Simulation summary

We ran rev-vdW-DF2 on a freestanding sheet of ordered Sn$_{0.5}$Ge$_{0.5}$Se$_{0.5}$Te$_{0.5}$ (Pm) (1 layer) (remark: doubtful) and found that its ionisation energy is 4.88 eV. We ran r2SCAN meta-GGA on the (100) facet of TlGaTe$_{2}$ (thallium gallium telluride) (I4/mcm) (4.2 Å film) and found that its ionisation energy is 5.42 eV. When a slab model of the (110) surface of CsCl (cesium chloride) (about 14 Å thick, with F for the outermost Cl) is calculated with PBE0+D3(BJ)-ATM, the ionisation energy is 5.56 eV. When beta-silicon nitride (0001) (5.8 Å film) is calculated with GGA-PBE, the ionisation energy is 6.28 eV. When a slab model of the (100) surface of MnCoF$_{4}$ (manganese cobalt fluoride) (about 10 Å thick ({110} on the underlying tetragonal axes), with Br for the outermost F) is calculated with PBE+U, the ionisation energy is 5.04 eV. When ordered Ge$_{0.5}$Si$_{0.5}$O$_{2}$ (001) (P2$_{1}$/c) (7.0 Å film) is calculated with GGA-PBEsol, the ionisation energy is 7.18 eV. When the (10-10) surface of wurtzite ZnO (P63mc) (11.4 Å film) is calculated with RPBE, the ionisation energy is 5.67 eV. When it is measured, the ionisation energy is 7.82 eV ((10-10) face). We ran PBE0 on ordered Sc$_{0.5}$In$_{0.25}$Al$_{0.25}$N (11$\bar{2}$0) (R$\bar{3}$m) (6.3 Å film) and found that its ionisation energy is 5.06 eV. We ran RPBE on Al$_{4}$SiO$_{8}$ (001) (C2/m) (22.1 Å film) and found that its ionisation energy is 6.40 eV. We ran PBE0@PBE on a freestanding sheet of molybdenum(VI) oxide-II (3 layers) and found that its ionisation energy is 9.96 eV. Measurements on MoO3 (Pnma) find an ionisation energy of 9.5 eV. We ran HSE06 hybrid DFT on the (110) surface of YScN2 (P4/mmm) (11.7 Å film) and found that its ionisation energy is 3.72 eV. When a freestanding sheet of BiSb$_{3}$STe$_{5}$ (Cm) (2 layers) is calculated with PBE+D3(BJ) (remark: doubtful), the ionisation energy is 4.52 eV. When the (11$\bar{2}$0) facet of AlVC$_{2}$ (aluminum vanadium carbide) (P6$_{3}$mc) (4.9 Å film) is calculated with GGA-PBEsol, the ionisation energy is 4.55 eV. When a sheet of Sb2S3 (R-3m) (2 layers) is calculated with HSEsol, the ionisation energy is 5.95 eV. When the (110) surface of rock-salt ScN (Fm-3m) (9.5 Å film) is calculated with DFT-LDA, the ionisation energy is 3.67 eV. We ran HSE06 hybrid DFT on the (110) surface of Pb2OFCl (Cmme) (5.3 Å film) and found that its ionisation energy is 6.17 eV.